DFT results

Formula & Symmetry & Case & Theory & Volume per atom [Å^3/atom] & experimental value \\
\hline
fluorite HfO$_2$ & - & - & PBEsol & 11 & volume = 11.15 Å³/atom (diffraction) \\
monoclinic TaWMo$_2$N$_2$ & P2$_1$/m & +3% uniaxial strain along [100] & SevenNet-0 (machine-learned potential) & 12 & - \\
AlGa$_{2}$InN$_{3}$P & Pm, no. 6 & biaxially strained by -1% in the (001) plane & r2SCAN & 14 & - \\
tetragonal Sr$_2$TiSnO$_6$ & P4/mmm & - & rigid-ion Morse (force field) & 13 & - \\
Si4C3Ge & P63mc & -4.5% uniaxial strain along [0001] & PET-OMat-S (machine-learned potential) & 12 & - \\
cubic CePdSn & F$\bar{4}$3m & - & LDA & 24 & CePdSn (Pnma): volume = 23.61 Å³/atom (diffraction) \\
tetragonal Sr$_2$SnHfO$_6$ & P4/mmm & at 8 GPa & MACE-MPA-0 (machine-learned potential) & 13 & - \\
trigonal Al$_2$PAs & P3m1 & -3% uniaxial strain along [0001] & GFN1-xTB (tight binding) & 21 & - \\
half-Heusler HfPtGe & - & - & PBE & 20 & - \\
orthorhombic Ga$_4$As$_3$P & Pmm2 & - & PBEsol & 22 & - \\
monoclinic Cd$_4$SSe$_2$Te & Pm & -1.5% uniaxial strain along [010] & Stillinger-Weber (force field) & 28 & - \\
BaCaZrTiO6 & F-43m & - & PBEsol & 13 & - \\